Simulation summary

hybrid DFT (HSE06) run on CsKH2Br4 (I422, tetragonal) finished: volume = 33.0 Å³ per atom
DFT (r2SCAN) run on Zn4STe3 (P1), neutral S vacancy, 32-atom cell, from the pure elements finished: defect formation energy = 3.65 eV
MACE-MPA-0 (machine-learned potential) run on LaNpAu4Ge4 (Cmmm, orthorhombic) finished: volume = 20.9 Å³ per atom
EAM (force field) run on Ag4Au4Al (Cm, monoclinic) finished: volume = 16.8 Å³ per atom
DFT (r2SCAN) run on Pd7InGe2 (I4/mmm, tetragonal) finished: lattice constant a = 4.040 Å, lattice constant c = 19.84 Å, density = 10.31 g/cm³, mean distance to the nearest neighbour = 2.560 Å, shortest distance between two atoms = 2.475 Å
SCAN+rVV10 run on Hf2CuGe (P21/m), (010) surface, 5.6 Å film (remark: doubtful: it includes the strain energy of another functional's geometry) finished: surface energy = 2.29 J/m²
mTASK run on TiSi2C3 (Imm2) (remark: doubtful) finished: hole mass (harmonic mean over directions) = 1.242 m_e
DFT (r2SCAN) run on (100) CuAl2-type iron digermanide surface, 8.7 Å thick layer finished: surface energy = 1.30 J/m²
mBEEF run on NiCu, film, in (001) orientation,, approx. thickness 12 Å, Ru instead of the outermost Cu finished: calculated band gap = 0.00 eV
hybrid DFT (HSE06) run on LaCN2F (P2_1/m, monoclinic) finished: shortest distance between two atoms = 1.221 Å
PET-MAD-S 1.6 (machine-learned potential) run on BaMgAuAg (R3m, rhombohedral) finished: energy of formation = -0.48 eV per atom
hybrid DFT (HSE06) run on (10-10) Zr2In surface (P6_3/mmc, hexagonal), 8.7 Å thick layer finished: calculated band gap = 0.00 eV
DFT (r2SCAN) run on Cr3Si-type Mo3Pt, Ni incorporated on the Mo sublattice, on 1 of 24 sublattice sites finished: lattice constant a = 4.972 Å, mean distance from the doped site to its 14 nearest neighbours = 2.854 Å, change in volume per atom = -0.757 %
HSE12 run on Cd4Zn4Se7Te (Pm, monoclinic), Au incorporated on the Zn sublattice (site 4 of 4), on 1 of 8 sublattice sites (remark: doubtful: a missing or small moment may come from starting with too little spin, or none) finished: calculated widest gap near the Fermi level = 1.546 eV, net spin moment of the cell = 0.000 μB, largest spin moment on one atom = 0.000 μB
HSE12 run on TaRu2Ge, (100) film, about 8 Å thick (on the ordered crystal's own axes), with Os for the outermost Ru finished: calculated band gap = 0.00 eV
DFT (PBEsol) run on Sc3ZnGa2 (P-3m1, trigonal), Pb incorporated on the Ga sublattice (site 2 of 3), on 1 of 12 sublattice sites finished: density of states within about 0.4 eV of the Fermi level = 0.574 states/eV per atom
DFT (PBEsol) run on (101) Nb5Se4 surface (I4/m, tetragonal), 12.9 Å thick layer finished: calculated band gap = 0.00 eV [measured: bulk Nb5Se4 (I4/m): band gap 0 eV (a metal, no gap)]
DFT (r2SCAN) run on Co2SiGe3 (Pn-3m, cubic) finished: bulk modulus = 142 GPa
DFT (LDA) run on Y2Pd4ZnSi3 (P-4m2), Ag substituting for Zn, 1 in 4 finished: density of states within about 0.4 eV of the Fermi level = 0.570 states/eV per atom
HSEsol run on HfIrIn (P-62m, hexagonal) finished: density of states within about 0.2 eV of the Fermi level = 0.116 states/eV per atom
TM run on (010) LuYO4 surface (Cm, monoclinic), 7.3 Å thick layer (remark: doubtful: it includes the strain energy of another functional's geometry) finished: surface energy = 1.58 J/m²
DFT (PBEsol) run on Rb2LiTiCl6 (P-3m1, trigonal) finished: bulk modulus = 15 GPa
DFT (PBEsol) run on (110) Pd4Cu5 surface (I4/mmm, tetragonal), 22.6 Å thick layer finished: work function = 4.92 eV
DFT (PBEsol) run on MnFePt2Ni12 (P4/mmm, tetragonal), neutral H interstitial defect, 32-atom cell, chemical potentials of the pure elements finished: defect formation energy = -0.13 eV
DFT (r2SCAN) run on CsRbSn2Bi2 (Cm, monoclinic) finished: mean distance from Cs to its 16 nearest neighbours = 4.362 Å, mean distance from Rb to its 16 nearest neighbours = 4.360 Å
hybrid DFT (HSE06) run on YCo4Sn6 (I-42m) (remark: doubtful: it includes the strain energy of another functional's geometry) finished: energy of formation = -0.05 eV per atom
DFT (PBEsol) run on SnGe4SSe4 (Cm, monoclinic), neutral O interstitial defect, calculated in a cell of 30 atoms finished: calculated widest gap near the Fermi level = 0.259 eV, calculated gap between filled and empty levels = 0.000 eV
rSCAN run on Y2ScAlN4 (I-4, tetragonal), O incorporated on the N sublattice, dopant: O, 6.25% (remark: doubtful: the moment doesn't fit the electron count, so bands are partly filled on this k-mesh) finished: net spin moment of the cell = 0.783 μB, largest spin moment on one atom = 0.076 μB
DFT (PBEsol) run on Ca2SiGeO6 (Fm-3m, cubic) (remark: doubtful: the cell and its end members may not have kept one structure) finished: energy of mixing from CaSiO3 and CaGeO3 in the Pm-3m structure = 1.785 meV/atom
DFT (LDA) run on RbKGe2H6 (Pm, monoclinic) finished: calculated band gap = 2.03 eV
DFT (r2SCAN) run on Sc4SiSe3 (I4/mmm), (100) surface, 13.5 Å film finished: mean distance to the nearest neighbour = 2.658 Å, distance between the film's outermost nuclei = 11.26 Å, shortest distance between two atoms = 2.550 Å
hybrid DFT (HSE06) run on Nb2VWC3 (R3m), neutral Nb interstitial, 28-atom cell (remark: doubtful: a label or description may not fit the structure that was computed) finished: density of states within about 0.4 eV of the Fermi level = 0.335 states/eV per atom